Computed values

hybrid DFT (HSE06) gives rutile titanium(IV) oxide [P4_2/mnm] a computed smallest direct gap of 3.398 eV. Measurements on it find a smallest direct gap of 3.2 eV (rutile).
hybrid DFT (HSE06) predicts that triberyllium dinitride [P6_3/mmc] (biaxially strained by +2.4% in the (0001) plane, cell otherwise fixed) has a computed smallest direct gap of 5.958 eV, an energy relative to the unstrained cell of 14.55 meV/atom and a mean in-plane stress, positive in tension of 13.67 GPa. Experiment gives Be3N2 (Ia-3) a band gap of 3.8 eV (film, ellipsometry).
DD-RSH-CAM predicts that CsSScSe [R3m] has a computed smallest direct gap of 3.319 eV.
hybrid DFT (HSE06) predicts that YMoN3 [Pmc21] has a computed smallest direct gap of 2.674 eV.
hybrid DFT (HSE06) gives zinc tin diphosphide [P-4m2] (biaxially strained by +1.6% in the (001) plane, cell otherwise fixed) a computed smallest direct gap of 1.247 eV. In the lab, ZnSnP2 (chalcopyrite, I-42d) shows a band gap of 1.45 eV (300 K, direct, undoped).
hybrid DFT (HSE06) predicts that Ga3AlP2As2 [R3m] has a computed smallest direct gap of 1.948 eV.
DFT (PBEsol) predicts that α-magnesium dihydride has a computed smallest direct gap of 4.409 eV.
DD-r²SCANH gives BTe [R-3m] a computed smallest direct gap of 3.315 eV.
mBJ gives PbSi4C5 [I-4m2] a computed smallest direct gap of 1.657 eV.
hybrid DFT (HSE06) predicts that La2Mn2O3Te2 [I4/mmm] has a computed smallest direct gap of 2.531 eV and a largest spin moment on one atom of 4.229 μB.
hybrid DFT (HSE06) predicts that InAlAsSb [Pmm2] (at 0.5 GPa) has a computed smallest direct gap of 0.848 eV.
hybrid DFT (HSE06) predicts that NaPoScTe [R-3m] has a computed smallest direct gap of 1.868 eV.
HSE12s gives K2PbSnAs2 (potassium lead tin arsenide) [P3m1] a computed smallest direct gap of 0.687 eV.
hybrid DFT (HSE06) predicts that ordered In0.2Al0.8N [Imm2] ((001) plane strained biaxially by -3%) has a computed smallest direct gap of 3.447 eV. In the lab, In0.2Al0.8N (alloy, P63mc) shows a band gap of 4.44 eV (film, in the basal plane, 300 K, spectroscopic ellipsometry).
r²SCANh gives rutile tin(IV) oxide (+1.2% axial strain in the [001] direction) a computed smallest direct gap of 2.540 eV. Measurements on SnO2 (P42/mnm) find a band gap of 3.5 eV (n-type electrode).
DD-r²SCANH predicts that Al3P2As [Imm2] (at 1 GPa) has a computed smallest direct gap of 2.478 eV.
DFT (PBEsol) gives NaAg4Cl5 (sodium silver chloride) [I4/mmm] a computed smallest direct gap of 2.366 eV.
B1WC gives Ga2SnTe (gallium tin telluride) [I-42d] a computed smallest direct gap of 0.768 eV.
PBE0 predicts that MgAg2SnTe4 (magnesium silver tin telluride) [I-4] has a computed smallest direct gap of 1.721 eV.
GW (G0W0 from r²SCAN) predicts that BeCdO2 (beryllium cadmium oxide) [I-42d] (under 12 GPa pressure) has a computed smallest direct gap of 3.461 eV.
hybrid DFT (HSE06) predicts that HP-Bi2O3 [P31c] (+1.6% biaxial strain in the (10-10) plane, other dimensions held) has a computed smallest direct gap of 2.784 eV, an energy relative to the unstrained cell of 1.783 meV/atom and a mean in-plane stress, positive in tension of 1.057 GPa. In the lab, unstrained Bi2O3 (β, tetragonal, P-421c) shows a band gap of 2.58 eV.
TASK predicts that Sc2InGaN4 [Cmmm] (+1.2% biaxial strain in the (100) plane) has a computed smallest direct gap of 1.304 eV.
hybrid DFT (HSE06) gives In3Al2Sb5 [I-4m2] a computed smallest direct gap of 0.956 eV.
hybrid DFT (HSE06) predicts that stannite Ag2CdSe4Sn ((110) plane strained biaxially by +3%) has a computed smallest direct gap of 0.650 eV, an energy relative to the unstrained cell of 11.33 meV/atom and a mean in-plane stress, positive in tension of 2.188 GPa.